MnS [P6_3/mmc, #194], at 6 GPa by WC → net magnetic moment μ 0.00 μB/atom
hexagonal La2O3 [P-3m1] by DFT-PBE → lattice parameter a 3.940 angstrom, lattice parameter c 6.188 angstrom, D_calc 6.502 g/cm3, mean distance to the closest neighbouring atom 2.444 angstrom [observed: a = 3.938, c = 6.142 Å (hexagonal), density = 6.51 g/cm³ (theoretical full density)]
Ti2CN [P4/mmm, #123] by DFT-PBE → total DOS at the Fermi energy 0.326 states/eV per atom, mean Fermi velocity ⟨vF⟩ 5.893 10⁵ m/s
rhombohedral Sb2Se3 [R-3m, #166] by PET-MAD-S 1.6+D3(BJ) (machine-learned potential) → volume per atom 27.1 A^3/atom [observed: Sb2Se3 (Pnma): volume = 26.92 Å³/atom (diffraction)]
GeF2 [P2_12_12_1, #19], (100)-plane biaxial strain: -3% by HSE06@PBE → calculated minimum vertical band gap 5.596 eV
6H-ZnS by Stillinger-Weber (force field) → second-order elastic constant C44 20.55 GPa, VRH Poisson's ratio 0.372, aggregate compressional wave velocity VP 5.161 km/s, polycrystalline shear wave velocity 2.327 km/s, ΘD (elastic) 289.1 K [observed: ZnS (phase not stated): Poisson's ratio = 0.28; ZnS (sphalerite, F-43m): longitudinal speed of sound = 5.31 km/s (mean value for mineral), transverse speed of sound = 2.56 km/s (mean value for mineral); ZnS (zincblende, F-43m): Debye temperature = 315 K]
Cu4GaVO8 [I-4m2, #119] by PET-OMat-S (machine-learned potential) → volume per atom 11.6 A^3/atom
Sc3FeC4 [Immm] by DFT-PBEsol → net magnetic moment μ 0.07 μB/atom